Calculated properties

Crystal  Space group  Functional  Result  measured
α-Zr  P63/mmc, hexagonal  vdW-DF2  unit-cell edge length a 3.287 Å; lattice constant c 5.259 Å  a = 3.231, c = 5.148 Å (α, hcp, 298 K)
CsDyCdSe3  Cmcm, orthorhombic  r2SCAN+D3  unit-cell edge length a 4.240 Å; b lattice parameter 15.873 Å; lattice constant c 11.066 Å  a = 4.242, b = 15.827, c = 11.083 Å (153 K, diffraction, on the paper's own axes)